[r²SCAN] half-Heusler SnNiTh, (310) face, no spin: surface energy = 1.47 J/m²
[r2SCAN+rVV10] OsGd2 (I4/mmm): density = 10.92 g/cm³, energy above competing phases = 45 meV/atom, cohesive energy = 5.86 eV/atom, states at Fermi level = 0.43 per eV per atom
[r²SCAN] MgCa2Sr (P4mm): formation energy = -0.02 eV per atom
[r2SCAN+U] MoYO3 (Pnma): density = 6.25 g/cm³, energy above competing phases = -22 meV/atom
[r2SCAN+rVV10] Ho5TeS4 (R-3m): bulk modulus = 100 GPa
[Boltzmann equation in r2SCAN] SnBe2GeSb4 (I-4): share of the lattice thermal conductivity that is tunnelling between modes at 300 K by the Boltzmann equation in r2SCAN = 0.22 %, ratio of the lattice thermal conductivity in r2SCAN at 300 K in the best direction to that in the worst = 1.09, lattice thermal conductivity in r2SCAN at 300 K in the worst direction = 21.34 W/(m K), mean width of the phonons, as a share of their frequency, in r2SCAN at 300 K = 0.5 %, mean lattice thermal conductivity at 300 K by the Boltzmann equation in r2SCAN = 22.63 W/(m K)
[r²SCAN] V5Ge2B (I4/mcm): shear modulus = 124 GPa, Young's modulus = 309 GPa
[r2SCAN+rVV10] Sn4LiSe5 (I4/m), (110) face: surface energy = 0.39 J/m²
[r²SCAN] Fe2Mn13 (P-1): net magnetic moment = 0.00 μB per atom
[r2SCAN, from the Fermi surface] 1T'-MoTe2: mean plasma frequency = 1.36 eV
[r²SCAN] Ni7GaAs2 (I4/mmm): shear modulus = 69 GPa, Young's modulus = 184 GPa
[r2SCAN+rVV10] hexagonal FeGe (P6/mmm) (remark: the magnetic order is undecided): net magnetic moment = 0.00 μB per atom [lab value: FeGe (cubic B20, P213): saturation moment per atom 0.5 μB]
[r²SCAN] Al3FeMn2 (P4/mmm): width of the hyperbolic range of photon energy = 0.00 eV, chroma C* = 6, lightness L* = 79, redness a* = 0.00, yellowness b* = 6, least plasma energy over polarisations = 3.79 eV
[a photodiode's simulation (drift-diffusion from r2SCAN and HSE06, with an input set by hand)] Ba3MgSb2O9 (P63/mmc), wavelength: 213, thickness: 1200, diameter: 40, bias: 3, gap: HSE06, bands: semilocal, electron mobility: 200 (remark: with an input set by hand): photodiode bandwidth = 13.0271 GHz, quantum efficiency at 213 nm = 100 %, bandwidth-efficiency product = 13.03 GHz, saturation current density = 3452.5 A/cm²
[r2SCAN, of the electrons alone, at long wavelengths] Ca2Pd3O8 (C2/m): birefringence = 0.621, refractive index = 2.497
[r²SCAN] Mn3Ru (P4/mmm): bulk modulus = 134 GPa